{"compound": "MgCdSSe", "space_group": "P3m1", "system": "neutral H interstitial, 48-atom cell", "method": "DFT-LDA", "remark": "doubtful: the moment doesn't fit the electron count, so bands are partly filled on this k-mesh", "calculated widest gap near the Fermi level [eV]": 1.020, "calculated gap between filled and empty levels [eV]": 0.000}
{"compound": "SSe9Sn3Ta2", "space_group": "P1, #1", "system": "point defect V(Se) (q = 0) (site 9 of 9), 30 atoms per supercell", "method": "HSE06+D3(BJ)", "calculated widest gap near the Fermi level [eV]": 0.608, "calculated gap between filled and empty levels [eV]": 0.608}
{"compound": "AsAu2BiCs4", "space_group": "Amm2, #38", "system": "point defect Sn(Bi), 1 of 4 replaced", "method": "LC-ωPBE", "calculated widest gap near the Fermi level [eV]": 5.344, "calculated gap between filled and empty levels [eV]": 5.344, "net spin moment of the cell [μB]": 1, "largest spin moment on one atom [μB]": 0.265}
{"compound": "N6Sr", "space_group": "Fddd, #70", "system": "point defect S(N) (3-fold site), 1 of 36 replaced", "method": "hybrid DFT (HSE06)", "remark": "doubtful: the cell isn't fully relaxed", "calculated widest gap near the Fermi level [eV]": 2.608, "calculated gap between filled and empty levels [eV]": 2.608, "net spin moment of the cell [μB]": 1, "largest spin moment on one atom [μB]": 0.194}
{"compound": "ClH2LuO2", "space_group": "Pnma, #62", "system": "point defect S(O) (site 1 of 2), 1 of 16 replaced", "method": "hybrid DFT (HSE06)", "calculated widest gap near the Fermi level [eV]": 5.576, "calculated gap between filled and empty levels [eV]": 5.576}
{"compound": "Bi2Sb2Se3Te3", "space_group": "C2/m", "method": "rMS-RPBEl", "calculated widest gap near the Fermi level [eV]": 0.250, "calculated gap between filled and empty levels [eV]": 0.250}
{"compound": "tetragonal barium molybdate", "system": "point defect Sr(Ba), doped with 25% strontium", "method": "DD-RSH-CAM", "calculated widest gap near the Fermi level [eV]": 7.542, "calculated gap between filled and empty levels [eV]": 7.542, "expt.": "undoped BaMoO4 (scheelite, I41/a): optical gap 4.3 eV (powder, solid-state synthesis at 900 C, crystallite size 154 nm, UV-Vis absorption)"}
{"compound": "lithium niobate-type magnesium titanate", "system": "vanadium substitutional on Ti, 1 of 8 replaced", "method": "DFT (PBEsol)", "calculated widest gap near the Fermi level [eV]": 2.633, "calculated gap between filled and empty levels [eV]": 0.000, "expt.": "undoped MgTiO3 (R-3): band gap 3.7 eV (298 K)"}
{"compound": "ordered Ga0.5Al0.5Sb", "space_group": "P-4m2, #115", "system": "point defect V(Sb) (q = 0) (next to 4 Ga), 48 atoms per supercell", "method": "TASK", "calculated widest gap near the Fermi level [eV]": 0.229, "calculated gap between filled and empty levels [eV]": 0.000}
{"compound": "antifluorite Mg2Ge", "space_group": "Fm-3m", "method": "rev-vdW-DF2", "calculated widest gap near the Fermi level [eV]": 0.452, "calculated gap between filled and empty levels [eV]": 0.452, "expt.": "band gap 0.54 eV (antifluorite, 298 K)"}
{"compound": "BaHfS3 (barium hafnium sulfide)", "space_group": "R-3c, #167", "system": "point defect V(S) (q = 0), 30 atoms per supercell", "method": "hybrid DFT (HSE06)", "remark": "doubtful: the moment doesn't fit the electron count, so bands are partly filled on this k-mesh", "calculated widest gap near the Fermi level [eV]": 1.840, "calculated gap between filled and empty levels [eV]": 0.000, "net spin moment of the cell [μB]": 1, "largest spin moment on one atom [μB]": 0.169}
{"compound": "Ba2S4Te", "space_group": "P21/m, #11", "system": "point defect Se(S) (site 1 of 3), 1 of 16 replaced", "method": "DFT (PBEsol)", "calculated widest gap near the Fermi level [eV]": 1.265, "calculated gap between filled and empty levels [eV]": 1.265}
{"compound": "Pb3O4 (red lead)", "space_group": "Pbam, #55", "system": "point defect Sn(Pb) (site 1 of 2), 1 of 12 replaced", "method": "SCAN+rVV10", "calculated widest gap near the Fermi level [eV]": 1.115, "calculated gap between filled and empty levels [eV]": 1.115, "expt.": "undoped Pb3O4 (P42/mbc): band gap 2.1 eV (powder, optical)"}
{"compound": "KLi2F3", "space_group": "I4/mmm", "system": "neutral Li vacancy, 54-atom cell", "method": "r2SCAN+D3(BJ)", "calculated widest gap near the Fermi level [eV]": 8.172, "calculated gap between filled and empty levels [eV]": 0.000}
{"compound": "HPoRb3", "space_group": "R-3m, #166", "method": "hybrid DFT (HSE06)", "calculated widest gap near the Fermi level [eV]": 2.816, "calculated gap between filled and empty levels [eV]": 2.816}
{"compound": "Li2N2Ti", "space_group": "P-3m1, #164", "system": "point defect H(i) (q = 0), 45 atoms per supercell", "method": "AK13", "calculated widest gap near the Fermi level [eV]": 0.623, "calculated gap between filled and empty levels [eV]": 0.000}
{"compound": "Al3N2P", "space_group": "Cm, #8", "method": "DD-PBE0", "calculated widest gap near the Fermi level [eV]": 1.147, "calculated gap between filled and empty levels [eV]": 1.147}
{"compound": "ordered In0.6Ga0.4P", "space_group": "C2, #5", "system": "point defect As(P) (site 1 of 3), 1 of 15 replaced", "method": "DD-RSH-CAM", "calculated widest gap near the Fermi level [eV]": 1.723, "calculated gap between filled and empty levels [eV]": 1.723}
{"compound": "ordered In0.75Al0.25As", "space_group": "P-4m2, #115", "system": "point defect Zn(In) (site 1 of 2), 1 of 12 replaced", "method": "hybrid DFT (HSE06)", "calculated widest gap near the Fermi level [eV]": 0.907, "calculated gap between filled and empty levels [eV]": 0.000}
{"compound": "2H-WS2", "space_group": "P63/mmc", "method": "r2SCAN+D3(BJ)", "calculated widest gap near the Fermi level [eV]": 1.123, "calculated gap between filled and empty levels [eV]": 1.123, "expt.": "band gap 1.4 eV (bulk, indirect)"}
{"compound": "LaYO3 (lanthanum yttrium oxide)", "space_group": "P-6m2, #187", "method": "RS-DDH", "calculated widest gap near the Fermi level [eV]": 4.254, "calculated gap between filled and empty levels [eV]": 4.254}
{"compound": "Ga7Te10", "space_group": "R32, #155", "system": "point defect Ag(Ga) (site 1 of 3), 1 of 14 replaced", "method": "DFT (r2SCAN)", "calculated widest gap near the Fermi level [eV]": 0.937, "calculated gap between filled and empty levels [eV]": 0.000}
{"compound": "Ba2Ag2Se3", "space_group": "P-1", "system": "neutral Ag vacancy (site 2 of 2), 28-atom cell", "method": "DFT (PBEsol)", "calculated widest gap near the Fermi level [eV]": 1.275, "calculated gap between filled and empty levels [eV]": 0.000}
{"compound": "alpha-Ga4GeO8", "system": "point defect S(O) (next to 1 Ga and 2 Ge), 1 of 24 replaced", "method": "N12", "calculated widest gap near the Fermi level [eV]": 2.437, "calculated gap between filled and empty levels [eV]": 2.437}